Calculated properties

compound & space group & theory & result & lab value \\
\hline
cubic SrCl₂ & - & B3LYP & elastic constant C33 67.6 GPa; elastic constant C44 8.4 GPa; elastic constant C66 8.4 GPa & C44 9.72 GPa \\
CoLaGe₃ & I4mm, #107 & revPBE+D3 & volume 18.0 Å³/atom & volume 18.67 Å³/atom (diffraction) \\